DFT results

Formula; Symmetry; Case; lab value; Theory; Volume per atom [Å^3/atom]
Pb1 S4 Sb2; R-3m; -; -; rev-vdW-DF2; 25
1T-NbSe₂; -; uniaxially strained by -2.4% along [11-20]; unstrained NbSe2 (P-6m2): volume = 21.56 Å³/atom (diffraction); rVV10; 22
Li2 Rb2 Se4 Zr1; C222; -; -; GGA-PBEsol; 29
PtPdV6Si4; Pm; -3% uniaxial strain along [010]; -; PET-OMat-S (machine-learned potential); 14
Br3 Rb1 V1; P6₃/mmc; uniaxially strained by +1.5% along [1-100]; unstrained Br3 Rb1 V1 (P63/mmc): volume = 29.85 Å³/atom (diffraction); MACE-MPA-0 (machine-learned potential); 33
Br2 I4 Rb2 W1; I4/mmm; -; -; r²SCAN; 38
ordered Sn₀.₂Ge₀.₈; R-3m; -; -; GGA-PBEsol; 25
Au1 Ga1 O2; P6₃/mmc; -; -; r²SCAN; 12
Al1 In2 Se4; I-4; -0.75% (001) biaxial strain; -; PET-OMat-S (machine-learned potential); 30
Ge3 Se1 Te2; P3m1; -; -; GGA-PBEsol; 25
Cu1 Nb2 Ti1; P4mm; -; -; r²SCAN; 16
V2IrRh; Cmmm; -; -; GGA-PBEsol; 13
Cd1 Rh1 Te1; F-43m; -; -; GGA-PBEsol; 21
ordered In₀.₅Al₀.₅Te; Pnma; -; -; DFT-LDA; 29
FeB-type HfSi; Pnma; -; volume = 16.97 Å³/atom (diffraction); DFT-LDA; 16
C2 Ca1 Co1 Os1; I-4m2; -; -; HSE; 13
Au1 In2 Ni2 Sn1; Cmmm; -; -; PET-OMat-S (machine-learned potential); 19
Ir1 O6 Sr2 Zr1; C2/m; pressure: 6 GPa; -; GGA-PBEsol; 12
naldrettite (Pd₂Sb); -; -; -; r2SCAN+SOC; 18
C3 Pb3 Si2; Fmm2; -; -; OFR2; 19
Al1 Ga1 O7 Zn4; P6₃/mmc; +1.5% (0001) biaxial strain; -; r²SCAN; 11
ordered Cd₀.₅Zn₀.₅S; P-4m2; -1.6% (110) biaxial strain; -; PET-OMat-S (machine-learned potential); 23
Bi1 Cl6 In1 Rb2; Fm-3m; -; -; PET-OMat-S (machine-learned potential); 37
As1 Ba2 Li3 Sb2 Sr1; Amm2; -; -; PET-OMat-S (machine-learned potential); 30